{"formula": "orthorhombic InVO4", "case": "temperature: 300", "xc": "Boltzmann equation in PET-MAD, on a structure that the potential relaxed and DFT didn't", "relative weight of the Wigner coherence term in κ_lat at room temperature (BTE with an ML interatomic potential) [%]": 2, "relative contribution of four-phonon processes to the scattering of heat-carrying modes at room temperature, from the Boltzmann transport equation with a machine-learned potential [%]": 6, "phonon mean-free-path at a normalised accumulated thermal conductivity of 0.5 at room temperature (Peierls–Boltzmann equation, ML interatomic potential) [nm]": 85.6}
{"formula": "Sc3Ni15Rh5P6", "sg": "R3m, no. 160", "xc": "DFT (r2SCAN)", "transport spin polarization (negative if minority spins dominate) [%]": 0.0, "lowest intraband plasma frequency over all polarization directions [eV]": 1.64, "largest principal plasma frequency [eV]": 1.70, "ρ0λ [10⁻¹⁶ Ω m²]": 28.6, "best-axis ρλ product [10⁻¹⁶ Ω m²]": 27.2, "ρλ figure of merit along the least favorable axis [10⁻¹⁶ Ω m²]": 31.8}
{"formula": "RbLiS", "sg": "Pnma, no. 62", "xc": "DFT (r2SCAN)", "reflectance at a wavelength of 58.4 nm from time-dependent density functional theory [%]": 3.1, "reflectance at a wavelength of 30.4 nm from time-dependent density functional theory [%]": 0.28, "attenuation length at a wavelength of 58.4 nm from time-dependent DFT [nm]": 14.7, "attenuation length at a wavelength of 30.4 nm from time-dependent DFT [nm]": 78.1, "absorption length ratio L_abs(30.4 nm)/L_abs(58.4 nm)": 5.3}
{"formula": "Hf2TiS6", "sg": "P-31m, no. 162", "xc": "r2SCAN+rVV10", "magnetic moment per atom [μB per atom]": 0.00}
{"formula": "LiHg2In", "sg": "P4/mmm, no. 123", "xc": "r2SCAN+rVV10, from the optical spectrum", "free-carrier plasma frequency ωp [eV]": 8.84}
{"formula": "orthorhombic MgGeN2", "xc": "hybrid DFT (HSE06)", "calculated energy gap [eV]": 4.14, "lab value": "MgGeN2 (Pna21): band gap = 4.28 eV (film, optical transmittance)"}
{"formula": "Tl2V4O10(TeO3)", "sg": "P1, no. 1", "xc": "hybrid DFT (HSE06)", "calculated minimum direct band gap [eV]": 3.00}
{"formula": "NaInSe2", "sg": "I-42d, no. 122", "xc": "hybrid DFT (HSE06)", "calculated minimum direct band gap [eV]": 2.35}